Simulation summary

Compound, Symmetry, Case, experimental value, Theory, Remark, Result
rhombohedral GaS, "R-3m, rhombohedral", "two-dimensional crystal, 3 monolayers", -, PET-OMat-S+D3(BJ) (machine-learned potential), -, energy of cleavage 0.3 J/m^2
trigonal TiSi3O8, "P3m1, trigonal", -, -, DFT-PBEsol, doubtful, conduction-band effective mass 4.37 mₑ
CuCl, -, "(110)-oriented slab, about 9 Å thick, with bromine in place of the outermost chlorine", -, DFT-PBEsol, -, calculated Eg^dir 1.067 eV
YTi2Ga4, I4/mmm, "Al substituting for Ga, 1 in 16", -, DFT-r2SCAN, -, a-axis length 6.722 Å; unit cell dimension c 5.451 Å; average distance from the impurity site to the 9 nearest atoms 2.789 Å; volume change per atom 0.172 %
orthorhombic ordered Sn0.125Ge0.125Si0.75, "Amm2, orthorhombic", -, -, DFT-PBE, -, cell volume per atom 23 Å³/atom
NbWS3Se, P3m1, "neutral S vacancy (site 3 of 3), 24-atom cell, from the pure elements", -, SevenNet-0 (machine-learned potential), doubtful: it includes the strain energy of another functional's geometry, E_f 2.3 eV
monoclinic CoNiSi4, "C2/m, monoclinic", "(0 0 1) facet, 12.9 Å thick layer", -, DFT-PBEsol, -, work function φ 5.1 eV
hexagonal NbReSi, "P-62m, hexagonal", -, "a = 6.719, c = 3.485 Å (hexagonal ZrNiAl-type, 300 K, powder XRD)", DFT-PBEsol, -, a-axis length 6.819 Å; unit cell dimension c 3.278 Å
rhombohedral ordered Sn0.5Ge0.25Si0.25, "R3m, rhombohedral", "(11-20) facet, 8.7 Å slab, dangling bonds saturated with H", -, DFT-PBE, -, electron affinity (EA) 3.7 eV
monoclinic ordered Sb2S0.5Se1.5Te, "Cm, monoclinic", "two-dimensional crystal, 2 monolayers", -, r2SCAN+D3(BJ), doubtful, electron affinity (EA) 5.3 eV
orthorhombic NbV, "Cmmm, orthorhombic", -, -, LDA (VWN), -, density of states within about 0.2 eV of the Fermi energy 1.592 states/eV per atom; Fermi-surface average of vF 4.033 10⁵ m/s
tellurantimony (Sb2Te3), -, "neutral native Te interstitial (Te_i), 35-atom supercell, Sb-rich conditions", -, r2SCAN+D3(BJ), -, E_f 2.2 eV